DFT results

| formula | symmetry | system | method | remark | result | experimental value |
|---|---|---|---|---|---|---|
| Sc2TiN3 | I4/mmm | - | HSE06 | - | enthalpy of formation -1.99 eV/atom | - |
| SrBaC2O6 | P2_1/m, No. 11 | - | PBEsol | - | B0 58 GPa | - |
| CsYS2 | P63/mmc | - | PBEsol | - | computed direct band gap 2.639 eV | - |
| AlZr6Mg | P4/mmm, No. 123 | - | PBEsol | doubtful | resistivity ρ at 300 K 70.7 micro-ohm cm | - |
| Ag4SnBi | F-43m | - | PET-MAD-S 1.6 (machine-learned potential) | without LO-TO splitting | top zone-centre optical mode 211 cm-1 | - |
| AlGaTe3 | Cc | - | HSE06 | without LO-TO splitting | top zone-centre optical mode 343 cm-1 | - |
| BaPt4O8 | R-3m | - | PBEsol | - | V/N 16.1 A^3/atom | - |
| HgNaCsTe2 | I-4m2, No. 119 | - | PBEsol | - | Debye temperature derived from elastic moduli 134.8 K | - |
| NbAl | P-6m2 | - | PBEsol | - | elastic constant C13 77.58 GPa; elastic constant C33 301.9 GPa; elastic constant C44 85.07 GPa; Hill-averaged Poisson ratio 0.334; polycrystalline longitudinal sound velocity 6.121 km s⁻¹; shear sound speed (polycrystalline) 3.059 km s⁻¹ | - |
| MgRb4P2 | R-3m, No. 166 | - | HSEsol | - | computed direct band gap 1.204 eV; hole eff. mass (directional harmonic avg.) 2.078 m_0 | - |
| CuRhIr2 | P4mm, No. 99 | - | optB88-vdW | - | V/N 13.9 A^3/atom | - |
| SiO2 (silica) | I-42d, No. 122 | ε_[110] = +3%, uniaxial | non-SCC DFTB (tight binding) | - | V/N 14.5 A^3/atom | unstrained SiO2 (P3121): volume 12.62 Å³/atom (diffraction) |
| Ni2LaMgP2 | P-3m1, No. 164 | -1.5% biaxial strain parallel to (11-20) | LDA | - | V/N 14.9 A^3/atom | - |
| ordered PtIn0.2Al0.8 | P4/mmm, No. 123 | - | HSE06 | without LO-TO splitting | top zone-centre optical mode 364 cm-1 | - |
| CdNaCsO2 | C2/m, No. 12 | - | HSE06 | - | V/N 19.1 A^3/atom | - |
| AuCuPd2Ba4P4 | Imm2, No. 44 | - | HSE06 | - | electronic density of states near the Fermi level (within about 0.4 eV) 0.205 states/eV per atom | - |